Calculated properties

zinc-blende BeSe (F-43m), -1.2% biaxial strain in the (111) plane by GFN1-xTB (tight binding) -> volume 16.7 Å³/atom
TaNbGe₃As (Cm) by DFT-PBEsol -> volume 17.3 Å³/atom
TaRh2 (Cmcm), -1.2% biaxial strain in the (010) plane by DFT-PBEsol -> volume 14.6 Å³/atom
ReAlPb (P4/nmm) by PET-OMAD-S (machine-learned potential) -> volume 18.7 Å³/atom
ScGa₂Al₂N₅ (R3m), -0.5% biaxial strain in the (0001) plane by DFT-HSE06 -> volume 11.5 Å³/atom
FrKI₂ (R-3m) by vdW-DF2 -> volume 54.7 Å³/atom
PtPdSe4 (C2/m) by rVV10 -> volume 21.4 Å³/atom
MgLu₃O (Pm-3m) by HISS -> volume 21.0 Å³/atom
RbZn2BO3Cl2 (R32), at 1.5 GPa by SevenNet-0 (machine-learned potential) -> volume 21.2 Å³/atom
nickel monoaluminide (Imma) by HISS -> volume 11.7 Å³/atom; vs experiment: NiAl (Pm-3m): volume 11.96 Å³/atom (diffraction)
Li2SrOsO6 (Fm-3m) by vdW-DF3-opt2 -> volume 15.1 Å³/atom
NbS₂IBr (P-1) by r2SCAN+D3(BJ)-ATM -> volume 26.9 Å³/atom
TiMoSi₃C₅ (P3m1), +2% biaxial strain in the (0001) plane by PET-OMat-S (machine-learned potential) -> volume 11.9 Å³/atom
InBPSb (Pmm2) by DFT (LDA) -> volume 20.2 Å³/atom
Ga₂PBi (P-4m2) by DFT (LDA) -> volume 24.8 Å³/atom
IrZn2 (P-62m) by PET-MAD-S 1.6 (machine-learned potential) -> volume 14.4 Å³/atom
In₂Al₃As₂Sb₃ (R3m) by PET-OMat-S (machine-learned potential) -> volume 29.9 Å³/atom
MgGa₅ (P-62m) by DFT-HSE06 -> volume 18.8 Å³/atom
Pb₄SSe₂Te (P2/m), +0.8% biaxial strain in the (001) plane by DFT-PBEsol -> volume 29.2 Å³/atom
In₅As₄Sb (R3m), at 0.5 GPa by DFT-r2SCAN -> volume 29.6 Å³/atom
CuAgHgSnS₄ (I-4) by DFT-HSE06 -> volume 23.1 Å³/atom
NiAuIn (Imma), +1% uniaxial strain along [010] by DFT-r2SCAN -> volume 18.4 Å³/atom
AgTlSe₂ (R-3m), +1.2% biaxial strain in the (11-20) plane by DFT-r2SCAN -> volume 23.6 Å³/atom; vs experiment: unstrained AgTlSe2 (P-31m): volume 28.01 Å³/atom (diffraction)
In₃Ga₂P₂Sb₃ (R3m), -1% uniaxial strain along [0001] by SevenNet-l3i5 (machine-learned potential) -> volume 29.6 Å³/atom